DFT results

With EAM (force field), we obtain for intermetallic Fe₄Co₃Ni (space group Pmm2) (under biaxial strain of +1% in the (010) plane) a cell volume per atom of 11.5 Å³ per atom.
Calculations on the potassium manganese hydride KMnH₃ (space group Pm3̄m) (alternating spin-up and spin-down (111) planes) with PBE yield a net spin moment of 0.00 μB/atom.
With PET-OMAD-S (machine-learned potential), we obtain for intermetallic KYCu₁₀ (space group P6/mmm) a cell volume per atom of 14.7 Å³ per atom.
With HSE06@PBE, we obtain for SbSBr (space group Pnma) (+2.25% biaxial strain in the (001) plane) a calculated min. direct gap of 2.512 eV. As measured, unstrained SbSBr (Pnma) has an optical gap of 2.22 eV (optical absorption).
Calculations on CuAl2CGe (space group P3m1) with PBE yield a density of states within about 0.2 eV of the Fermi energy of 0.251 states/eV per atom.
Calculations on the scandium iron germanide ScFe₆Ge₆ (space group P6/mmm) (without spin polarization) with PBEsol (remark: doubtful: it includes the strain energy of another functional's geometry) yield a ΔE relative to the FM-initialized calculation of 144.4 meV per Fe atom.
Calculations on ordered Ca₀.₇₅Sr₀.₂₅ (space group Pm3̄m) with r2SCAN yield a formation enthalpy of 0.01 eV per atom.
With r2SCAN, we obtain for skutterudite EuOs₄Sb₁₂ (+3% strain applied along the [111] axis) a largest atomic spin magnetic moment of 6.874 μ_B.
Calculations on 1T-TiTe2 (space group P-3m1) with LDA yield a density of states within about 0.2 eV of the Fermi energy of 0.467 states/eV per atom and a mean carrier speed at the Fermi energy of 4.661 10⁵ m/s.
Calculations on In₃GaP₂As₂ (space group Cm) (under biaxial strain of +3% in the (001) plane) with HSE06@PBE (remark: doubtful: the gap is so narrow that the bands may be crossed or inverted) yield a calculated min. direct gap of 0.089 eV.
Calculations on intermetallic MnRhCd₂ (space group Fm3̄m) with PBEsol yield a density of states within about 0.2 eV of the Fermi energy of 0.658 states/eV per atom, a mean carrier speed at the Fermi energy of 4.604 10⁵ m/s, an electron spin polarization in an energy window around E_F of -27.54 % and a largest atomic spin magnetic moment of 3.804 μ_B.
Calculations on the copper hafnium sulfide Cu₄HfS₄ (space group I4̄2m) with PBEsol yield an effective mass of electrons of 0.32 m₀.
Calculations on PbZnS2 (space group R3m) with LDA yield a formation enthalpy of -0.55 eV per atom.
Calculations on Fe₅B₂Si (space group I4/mcm) (-0.75% strain applied along the [001] axis) with AM05 yield a net spin moment of 1.09 μB/atom. In experiments on Fe5B2Si (I4/mcm), the net moment is 1.13 μB/atom (at 5 K, from the magnetisation in 5 T, on a polycrystal).
Calculations on Ru5Ni (space group P-3m1) with PBEsol yield a cell volume per atom of 12.9 Å³ per atom.
With PBE+D3(BJ), we obtain for dilithium cuprate (Li₂CuO₂) (space group C2/c) (remark: doubtful: it includes the strain energy of another functional's geometry) a ΔE relative to the Immm configuration of 195.8 meV/atom.
With PBEsol, we obtain for ordered Ta₀.₂₅Nb₀.₇₅N (space group Pmm2) a formation enthalpy of -1.34 eV per atom.
With MACE-MPA-0 (machine-learned potential), we obtain for HfZr₃Si₃Ge (space group Pm) a shear modulus (VRH average) of 97.84 GPa, a modulus of elasticity (Hill average) of 239.5 GPa, a ν_H of 0.224, an aggregate compressional wave velocity V_P of 6.215 km/s, a S-wave velocity of the polycrystalline material of 3.707 km/s and a Θ_D (elastic) of 468.3 K.
Calculations on Ge2SiN4 (space group Pm) (+3% biaxial strain in the (001) plane) with PBEsol yield a d_max from N to its first coordination shell of 1.891 Å and a (001) out-of-plane strain of -2.419 %.
Calculations on the gallium aluminum nitride GaAl₂N₃ (space group Cm) (under biaxial strain of -0.5% in the (001) plane) with PBE yield a calculated bandgap of 3.18 eV. When GaAl2N3 (alloy, P63mc) is measured, the band gap is 4.87 eV (film, optical transmittance and reflectance).
With optB88-vdW, we obtain for h-boron nitride a calculated min. direct gap of 3.680 eV. Measurements on BN (hexagonal (layered), P63/mmc) find a smallest direct gap of 6.42 eV (film, 300 K, photocurrent excitation spectroscopy).
Calculations on ordered EuS₀.₅Te₀.₅ (space group P4/mmm) with PW91 yield a calculated bandgap of 0.00 eV.
With PBE+D3(BJ), we obtain for MnReS4 (space group P-1) (-0.75% uniaxial strain along [001]) a lattice constant a of 6.186 Å, a lattice parameter b of 6.213 Å, a cell parameter along the c axis of 6.285 Å, a calculated density of 6.099 g/cm³, a mean distance to the closest neighbouring atom of 2.283 Å and a shortest S–neighbor distance in the first coordination shell of 2.232 Å.
With r2SCAN, we obtain for a two-dimensional (2D) nanosheet of copper tin oxide CuSnO₂ (+2.25% in-plane biaxial strain) (remark: doubtful) an electron work function of 5.41 eV.
With optB88-vdW, we obtain for the niobium tungsten selenide NbWSe₄ (space group P6̄m2) a formation enthalpy of -0.69 eV per atom.
Calculations on copper(I) gallium oxide (CuGaO₂) (space group Pna2₁) with MACE-MPA-0 (machine-learned potential) yield a cell volume per atom of 12.4 Å³ per atom. In the lab, it shows a volume of 11.90 Å³/atom (293 K, diffraction).
With PBEsol, we obtain for Mo₆InS₈ Chevrel phase (under biaxial strain of -2.25% in the (0001) plane) a lattice constant a of 9.000 Å, a cell parameter along the c axis of 11.32 Å, a calculated density of 5.940 g/cm³, a mean distance to the closest neighbouring atom of 2.410 Å, a shortest In–neighbor distance in the first coordination shell of 2.718 Å and a d_max from In to its first coordination shell of 2.718 Å. Experiment gives unstrained Mo6InS8 (rhombohedral, R-3) a = 9.46, c = 10.68 Å (hexagonal axes).
Calculations on Cu3NiSb3As5 (space group Pm) with PBE yield a cell volume per atom of 19.8 Å³ per atom.
With SCAN, we obtain for GeSi₂N₄ (space group Cc) a calculated bandgap of 3.63 eV.
With r2SCAN, we obtain for the barium scandium nickel oxide Ba₂Sc₂NiO₆ (space group I4mm) a net spin moment of 0.18 μB/atom.
With r2SCAN, we obtain for YTaO4 (space group P-4m2) (remark: doubtful: it includes the strain energy of another functional's geometry) a formation enthalpy of -3.36 eV per atom. Experiment gives YTaO4 (M' monoclinic, P2/c) a formation enthalpy of -2067 kJ/mol (powder, 298 K, oxide melt solution calorimetry with literature oxide enthalpies).
Calculations on SnGe4STe4 (space group R3m) (+2.4% biaxial strain in the (0001) plane, other dimensions held) with rev-vdW-DF2 yield a strain-induced change in total energy of 9.911 meV/atom and a half-trace of the in-plane stress tensor (compression negative) of 2.400 GPa.